First-principles data

At the PBEsol level, monoclinic Na2Li2InVO6 (space group Cm) shows a density ρ of 3.099 g/cm³, a ⟨dNN⟩ of 1.852 Å, an a of 6.130 Å, a cell length b of 10.62 Å, a c-axis lattice parameter of 5.297 Å and a cell angle beta (conventional cell) of 92.19 degrees.
According to LDA, orthorhombic PbO (plumbous oxide) (space group Pmn21) (remark: doubtful: it includes the strain energy of another functional's geometry) has a ΔEf of -1.25 eV atom⁻¹. Experiment gives PbO (phase not stated) a formation enthalpy of -217.86 kJ/mol (298 K).
According to PBE, the point defect P_C (next to 6 W) in trigonal TiW3C2N2 (space group P3m1) (1 in 8) has a DOS within ~0.4 eV of EF of 0.353 states/eV per atom.
According to HSE06@PBE, monoclinic ZrPtS2Se2 (space group Pm) has a theoretical electronic band gap of 0.98 eV.
According to WC, a (10-10) film of Ag (metallic silver) (about 7 Å thick) has a theoretical electronic band gap of 0.00 eV.
At the PBE level, the (001) surface of TiO2(B) (space group C2/m) (6.3 Å film) shows an electron affinity of 4.36 eV. Measurements on TiO2 (phase not stated) find an electron affinity of 4.1 eV (from conduction band minimum versus vacuum).
At the r2SCAN level, tetragonal Fe5Co2Pt2Ni intermetallic (space group P4/mmm) shows a DOS within ~0.4 eV of EF of 0.586 states/eV per atom, a spin polarization near the Fermi level of -54.37 % and a max. atomic spin moment ms of 3.077 μ_B.
According to PBE, the (110) facet of monoclinic NbW6 intermetallic (space group C2/m) (13.2 Å film) has a ⟨dNN⟩ of 2.678 Å, a distance between the top and bottom atomic planes of the slab of 12.20 Å and a minimum interatomic distance of 2.559 Å.
At the TPSS level, the point defect Si_Ge (q = 0) in cubic Si4GeC3 (space group P-43m) (32-atom cell) shows a DOS within ~0.4 eV of EF of 0.102 states/eV per atom.
According to PBE, a (101) film of PdPt intermetallic (about 11 Å thick ({111} on the underlying cubic axes), with Rh for the outermost Pd) has a vacuum work function of 5.43 eV.
At the r2SCAN level, cubic calcium tin sulfide CaSn3S4 (space group Pm-3m) shows a ΔEf of -0.93 eV atom⁻¹.
According to PBEsol, a hexagonal tantalum niobium nitride TaNbN2(11-20) slab (space group P-6m2) (7.3 Å film) has a surface energy of 3.33 J/m^2.
According to PET-MAD-S 1.6 (machine-learned potential), trigonal InAlPAs (space group P3m1) has an atomic volume of 24.3 Å^3/atom.
At the PBEsol level, a face-centered cubic palladium(001) slab (3.9 Å film) shows a surface energy of 1.92 J/m^2. As measured, Pd (fcc, Fm-3m) has a mean surface energy of 2.1 J/m².
According to PBEsol, rhombohedral TiSiC2 (space group R3m) has an atomic volume of 11.6 Å^3/atom.
At the AM05 level, the (001) surface of Th2S3-type Ti2O3 (space group Pnma) (8.2 Å film) shows a vacuum work function of 3.64 eV. As measured, Ti2O3 (R-3c) has a work function of 3.9 eV (single crystal, (10-12) face, UHV cleaved).
At the r2SCAN+rVV10 level, a sheet of Hf4PtS8Se2 shows an ionization potential of 6.21 eV.
At the rSCAN level, the point defect B_Si in low cristobalite (silicon(IV) oxide) (25% B) shows a total spin magnetic moment of the cell of 1 μ_B and a max. atomic spin moment ms of 0.185 μ_B.
According to LDA, a sheet of monoclinic niobium molybdenum sulfide NbMo2S6 (space group Cm) (1 layer) has a vacuum work function of 6.12 eV.
At the rev-vdW-DF2 level, a sheet of orthorhombic SnGeSeTe (space group Pmc21) (1 layer) (remark: doubtful) shows an electron affinity of 3.52 eV.
At the HSE06 level, a sheet of GeSb2Te4 (space group R3m) (1 layer) (remark: doubtful) shows an electron affinity of 4.12 eV.
At the LDA level, a sheet of monoclinic tantalum molybdenum oxide TaMoO4 (space group Pm) (2 layers) shows a vacuum work function of 7.89 eV.
At the PBE level, AgGaTe2 (space group I-42d) shows an atomic volume of 31.6 Å^3/atom. Experimentally, it has a volume of 29.51 Å³/atom (diffraction).
According to r2SCAN, cubic RuO2 (ruthenia) (space group Pa-3) has a DOS within ~0.4 eV of EF of 0.453 states/eV per atom.